Within vdW-DF2, AsSeCl (P21/m) is found to have a bulk modulus of 22 GPa. Within SevenNet-0 (machine-learned potential), trigonal TaTiLuO6 (P-31c, No. 163) is found to have a bulk modulus of 157 GPa. Within PBEsol, tetragonal Ni5Au3 (I-4m2, No. 119) is found to have a bulk modulus of 202 GPa. orthorhombic CoNa2S2 (Ibam, No. 72) was studied in PBEsol, where its bulk modulus equals 39 GPa. Co3GeO4 (I-42m) was studied in SevenNet-0 (machine-learned potential), where its bulk modulus equals 103 GPa. rhombohedral Al3Se3S (R-3m, No. 166) was studied in r2SCAN, where its bulk modulus equals 74 GPa. tetragonal Pd6CoCr (P4/mmm, No. 123) was studied in PET-OMat-S (machine-learned potential) (remark: not the ground state), where its bulk modulus equals 112 GPa. Within HISS, tetragonal BiScTe (P4/nmm, No. 129) is found to have a bulk modulus of 66 GPa. tetragonal Al2Ba3O6 (I4/mmm, No. 139) was studied in MACE-MPA-0 (machine-learned potential), where its bulk modulus equals 99 GPa. Within LDA, BaTaNO2 (P4/mmm) is found to have a bulk modulus of 216 GPa. Within PET-OMat-S (machine-learned potential), orthorhombic Al4Ni2CoRu (Amm2, No. 38) is found to have a bulk modulus of 170 GPa. Within HSE12s, SrAu2Al2 (P4/nmm) is found to have a bulk modulus of 77 GPa. cubic Mg6Cr (Fm-3m, No. 225) was studied in PBEsol (remark: not the ground state), where its bulk modulus equals 38 GPa. trigonal ZnCd2Mg3S6 (P3m1, No. 156) was studied in PBEsol, where its bulk modulus equals 61 GPa. Within PBEsol, trigonal InZrNbC (P-3m1, No. 164) is found to have a bulk modulus of 150 GPa. Within SevenNet-0 (machine-learned potential), tetragonal GdYbLi2F8 (I-4, No. 82) is found to have a bulk modulus of 73 GPa. Within r2SCAN, orthorhombic Zr5C4O (Immm, No. 71) is found to have a bulk modulus of 224 GPa. As measured, NaTaF6 (Fm-3m) has a bulk modulus of 14.47 GPa (high-pressure powder diffraction). Within PET-MAD-S 1.6 (machine-learned potential), tetragonal NaTaF6 (sodium hexafluorotantalate) (P4_2/mcm, No. 132) is found to have a bulk modulus of 32 GPa. Within PET-OMat-S (machine-learned potential), hexagonal Zn3Pt2Y (P6/mmm, No. 191) is found to have a bulk modulus of 118 GPa. tetragonal Ga5CuRu4 (P4/mmm, No. 123) was studied in PET-MAD-S 1.6 (machine-learned potential), where its bulk modulus equals 167 GPa. orthorhombic Ca4N2Se (Cmcm, No. 63) was studied in SevenNet-0 (machine-learned potential), where its bulk modulus equals 60 GPa. NbIr3Ga2 (P4/mmm) (at 5 GPa) was studied in r2SCAN, where its bulk modulus equals 286 GPa. hexagonal GaAgU (P6_3/mmc, No. 194) was studied in PBEsol, where its bulk modulus equals 112 GPa. Within MACE-MPA-0 (machine-learned potential), InPd2SnBi (C2/m) is found to have a bulk modulus of 64 GPa. Within r2SCAN+rVV10, monoclinic Pt2WSe3Te3 (Cm, No. 8) (at p = 4 GPa) is found to have a bulk modulus of 75 GPa. Cu2Ge3 (P63/mmc) (on the lattice of Au2Ge3) was studied in PET-OMAD-S (machine-learned potential), where its bulk modulus equals 32 GPa. Within GFN1-xTB (tight binding), monoclinic HfGeSi4N8 (Pm, No. 6) is found to have a bulk modulus of 155 GPa. Within PET-OMAD-S (machine-learned potential), trigonal AlIn3Sb3P (P3m1, No. 156) is found to have a bulk modulus of 47 GPa. tetragonal CuPt5P (P4/mmm, No. 123) was studied in PET-MAD-S 1.6 (machine-learned potential), where its bulk modulus equals 209 GPa. CaPd3Ge (Imma) (on the lattice of BaPd3Ge) was studied in PET-OMat-S (machine-learned potential), where its bulk modulus equals 35 GPa. Within r2SCAN, trigonal AlNiCu (P3m1, No. 156) is found to have a bulk modulus of 147 GPa. Within PET-OMat-S (machine-learned potential), CsBiSSe (R3m) is found to have a bulk modulus of 33 GPa.